At the DFT-HSE06 level, wurtz-stannite Li2CdSnS4 shows a maximum directional lattice thermal conductivity κ_lat at T = 300 K (BTE with HSE06 force constants) of 8.15 W/m·K and a Δκ_L/κ_L from natural to isotopically pure composition (HSE06, 300 K) of 2.84 %. According to DFT-r2SCAN, Zn3SeS2 [Imm2, orthorhombic] has a D_calc of 4.56 g/cm³, an energy above the convex hull of competing phases of 6 meV per atom and an energy of cohesion of 3.07 eV per atom. According to a Pourbaix diagram (r²SCAN, with tabulated energies of ions and oxides), SrSb3O6 [R-3] (pH: 7) has a thermodynamic driving force for aqueous decomposition at pH 7 and a potential of 1.23 V of 0.69 eV per atom, an atomic fraction lost to dissolution or gas evolution at pH 7 and 1.23 V (excluding O and H) of 25 % and a volume of O-bearing solid corrosion products normalized to the volume of material consumed (pH 7, 1.23 V) of 0.9. At the DFT-HSE06 level, La2GaN3 [C2/c, monoclinic] shows an assured HSE06 hole DOS effective mass of 1.33 m0. According to HSE06 with spin-orbit coupling, K2NiP2 [Cmcm] has an n-side electron DOS mass of 4.46 m0 and a calculated difference between the lowest direct and fundamental band gaps (E_dir − E_g) of 0.01 eV. At the r²SCAN+rVV10 level, BaY2O2 [I4/mmm, tetragonal] shows a calculated band gap of 0.00 eV. In the lab, Bi12SiO20 (I23) shows a volume of 15.63 Å³/atom (diffraction). According to DFT-HSE06, sillenite Bi12SiO20 has a volume per atom of 15.9 Å³ per atom. According to Ziman's formula (on r²SCAN's electron-phonon coupling, with PBEsol's spin-orbit correction), PtPb [P6_3/mmc, hexagonal] (spin-orbit: if heavy) has a r2SCAN phonon-limited temperature coefficient of resistivity α at 300 K with any correction for spin-orbit coupling of 0.340 % per K. At the r²SCAN+U level, MgFeBr4 [P-1] shows a D_calc of 4.02 g/cm³ and an energy above the convex hull of competing phases of 0 meV per atom. According to a photodiode's simulation (drift-diffusion, with HSE06's gap and AMSET on r²SCAN's bands), KSbP2Se6 [P2_1, monoclinic] (wavelength: 355, thickness: 2000, diameter: 80, bias: 5, gap: HSE06, bands: semilocal) has a photodiode 3 dB bandwidth of 0.17 GHz, a quantum efficiency η at λ = 355 nm of 100 %, a bandwidth-efficiency product (BEP) of 0.17 GHz and a photocurrent density at saturation of 13.2 A/cm². According to DFT-r2SCAN, CaNd6Se8 [Fm-3m, cubic] has a volume per atom of 28.1 Å³ per atom. According to r²SCAN+rVV10, the (110) surface plane of Na3Cd4 [Immm, orthorhombic] has a work function of 2.95 eV.